| formula | space group | functional | remark | E_form [eV/atom] | measured |
|---|---|---|---|---|---|
| NdB4 | P4/mbm | optB88-vdW | - | -0.6 | formation enthalpy = -266 kJ/mol (give or take 0.016, at 298 K) |
| D019 YAl3 | - | RPBE | - | -0.4 | formation enthalpy = -185.6 kJ/mol, or -0.4809 eV/atom (Calvet calorimetry) |
| chalcopyrite CuAlSe2 | - | MS2 | - | -0.6 | - |
| DyNiSb | F-43m | BEEF-vdW | - | -0.9 | - |
| ErPdBi | F-43m | PBE | - | -0.9 | - |
| triclinic K2Mn(SO4)2·2H2O | P-1, no. 2 | HSE06+D3 | D3 may have made this false | -1.7 | K2Mn(SO4)2(H2O)2 (phase not stated): formation enthalpy = -743.7 kcal/mol (298 K) |
| LaAl | Cmcm | MS2 | - | -0.4 | - |
| Ba6BiB3S12 | P21/c | HSE06+D3 | - | -1.7 | - |
| cubic Ir1 Mn1 Sn1 | F-43m, no. 216 | PBE+D3 | - | -0.1 | - |
| tetragonal Hf3 Si2 | P4/mbm, no. 127 | optB86b-vdW | - | -0.8 | - |
| Cd3As2 | I41/acd | revPBE+D3 | - | 0.0 | formation enthalpy = -56.01 kJ/mol (emf of a molten-salt cell) |
| Co2TiSi | Fm-3m | revTPSS | - | -0.8 | formation enthalpy = -245.6 kJ/mol (powder, 298 K, high-temperature direct synthesis calorimetry) |